Calculated properties

compound; symmetry; functional; result; measured
face-centered cubic Pb; -; DFT-r2SCAN; total magnetic moment per atom 0.0 μB per atom; -
ZrSbSe; Immm, #71; DFT-HSE06; computed band gap E_g 0.0 eV; -
Pd4Au4Cd (211); I4/mmm, #139; DFT-r2SCAN; E_vac − E_F 4.9 eV; -
MgBe2H6; Ibam, #72; DFT-HSE06; "HSE06 bulk modulus 19 GPa; shear modulus calculated with the HSE06 hybrid functional 11 GPa; E (HSE06) 28 GPa"; -
orthorhombic NaClO4; -; derived from diffusion Monte Carlo on cohesion (with LDA's fixed nodes) and from the RPA on formation and cohesion (on r2SCAN's orbitals); RPA underestimate of E_coh 0.22 eV/atom; -
NaGeN; P63mc, #186; AFQMC on cohesion (against r2SCAN); AFQMC correction to the cohesive energy 0.07 eV/atom; -
Na5SiP3; P21/c, #14; DFT-r2SCAN; bulk modulus B 33 GPa; -
Mg5TeSe4; I-4m2, #119; r2SCAN+rVV10; total magnetic moment per atom 0.0 μB per atom; -
Sc4SiS2; Cmcm, #63; DFT-r2SCAN; V/N 19 Å^3/atom; -
orthorhombic MgGeN2; Pna21, #33; r2SCAN+rVV10; ΔE_f -0.8 eV/atom; -
tetragonal spinel CuCr2O4; -; spin-polarised G₀W₀@HSE06 (with r2SCAN+U's spin-orbit coupling added); "energy separation between spin-up and spin-down conduction band minima from one-shot GW on HSE06 with spin-orbit interaction 1.60 eV; HSE06+G0W0 band gap with spin-orbit coupling 2.69 eV; offset of the lowest unoccupied d level above the conduction band edge from HSE06-based G₀W₀ including spin-orbit coupling 0.00 eV"; -
Co2Al5; P63/mmc, #194; DFT-r2SCAN; total magnetic moment per atom 0.0 μB per atom; -
Fe5Ga; C2/m, #12; PBEsol+DMFT at 600 K with a fixed double counting; "magnetic-ion contribution to the states at the poorer edge of the DMFT gap (0 if there is no gap or a wide band sets it) 0.00 %; mean persistent Fe moment (DMFT) 1.81 μB"; -
PtIn2; Fm-3m; revTPSS; V/N 21 Å^3/atom; volume 21.37 Å³/atom (diffraction)
TiCrC2; P63/mmc, #194; DFT-PBEsol; ΔE_f -0.5 eV/atom; -
TlAlO2; Fd-3m, #227; DFT-r2SCAN; V/N 16 Å^3/atom; TlAlO2 (R-3m): volume 14.90 Å³/atom (diffraction)
PaCl5; C2/c, #15; optB86b-vdW; ΔE_f -2.0 eV/atom; formation enthalpy -1145 kJ/mol (single crystal, 298 K)
Lu4Hf3O12; P-1, #2; HSE06 with spin-orbit coupling; "HSE06 band gap including spin-orbit coupling 6.12 eV; spin splitting at the top of the valence band with the HSE06 hybrid functional 0.000 meV; coefficient of the k-linear term in the valence-band-edge spin splitting calculated with HSE06 0.00 eV Å; Rashba contribution to the spin texture at the valence band edge (HSE06) 0.00 %; spin splitting at the bottom of the conduction band with the HSE06 hybrid functional 0.000 meV; coefficient of the k-linear term in the conduction-band-edge spin splitting calculated with HSE06 0.00 eV Å"; -
PdSeS; P212121, #19; r2SCAN+rVV10; computed minimum vertical gap between the valence and conduction bands 0.88 eV; PdSeS (alloy, Pbca): band gap 0.65 eV
FeRh6B3 (310); Cmc21, #36; DFT-r2SCAN; surface energy 2.2 J m-2; -
K2PbF4; Pbam, #55; G0W0 for the filled bands (from r2SCAN, with r2SCAN's spin-orbit coupling); "computed QP gap at the G0W0 level 6.60 eV; computed difference between the band gap and the upper valence bandwidth, E_g − W_v (G0W0) 5.49 eV; energy width of the topmost valence-band complex in one-shot GW 1.11 eV; computed G0W0 band gap minus the depth of the outermost core band below the VBM -6.26 eV; depth of the highest-lying core band below the valence-band maximum from one-shot GW 12.86 eV; energy gap above the outermost core band 6.12 eV"; -
Zr7Ni3; P63mc, #186; DFT-r2SCAN; "theoretical density 6.91 g/cm³; energy above the convex hull of competing phases 12 meV atom⁻¹; cohesive energy per atom 5.64 eV/atom; DOS at E_F 1.064 per eV per atom"; -
KMnI3; Pnma, #62; DFT-HSE06; computed band gap E_g 3.7 eV; -
Ti4GeSi7; I212121, #24; the RPA on the volume (on r2SCAN's orbitals); RPA equilibrium volume 14.35 Å^3/atom; -